GLLB-SC predicts that hexagonal ordered W0.5Mo0.5Se2 [P-6m2, hexagonal] ((0001) plane strained biaxially by +2%, remaining dimensions unchanged) has a calculated bandgap of 1.01 eV. In experiments on W0.5Mo0.5Se2 (monolayer, P63/mmc), the optical gap is 1.63 eV (monolayer, 12 K, photoluminescence).
PBE gives orthorhombic ordered Zr0.25Ti0.75O2 [C222, orthorhombic] ((010) plane strained biaxially by +2.4%, remaining dimensions unchanged) a calculated bandgap of 2.12 eV.
RPBE predicts that orthorhombic HfGe3O8 [Cmmm, orthorhombic] (biaxial ε∥ = -3.6%, (001) plane) has a calculated bandgap of 2.41 eV.
PBE0 gives orthorhombic GeZr3O8 [Pmmm, orthorhombic] a calculated bandgap of 3.26 eV.
LDA gives trigonal Ti3VAl2C2 [P3m1, trigonal] a calculated bandgap of 0.00 eV.
HSE06@PBE predicts that ferroelectric LiNbO3 [R3c] (+4.5% shear strain between [1-100] and [0001]) has a calculated bandgap of 5.35 eV. In the lab, unstrained LiNbO3 (R3c) shows a band gap of 4.19 eV (ultraviolet reflectivity).
PBE+D4 gives orthorhombic tridymite (silica) [C2221, orthorhombic] (ε = +4.5% along [010], all other strain components zero) a calculated bandgap of 6.19 eV. Measurements on unstrained SiO2 (quartz, P3121) find a band gap of 9.0 eV (approximate).
PBE gives monoclinic ordered MgSe0.75Te0.25 [Cm, monoclinic] (biaxial ε∥ = -1.5%, (001) plane) a calculated bandgap of 2.11 eV.
PBE+D3(BJ) predicts that monoclinic Ca2ZnCl6 [C2/m, monoclinic] has a calculated bandgap of 4.39 eV.
LDA gives hexagonal AlB5P6 [P-6m2, hexagonal] a calculated bandgap of 0.00 eV.
HSE06@PBE predicts that orthorhombic BrF3 (bromine trifluoride) [Cmc21, orthorhombic] (ε = +3% along [001], all other strain components zero) has a calculated bandgap of 3.99 eV.
PBEsol0 predicts that rhombohedral ordered In0.8Al0.2P [R3m, rhombohedral] has a calculated bandgap of 2.25 eV. As measured, In0.8Al0.2P (P63mc) has a band gap of 1.8 eV (nanostructure, 300 K, broad cathodoluminescence peak assigned to the shell).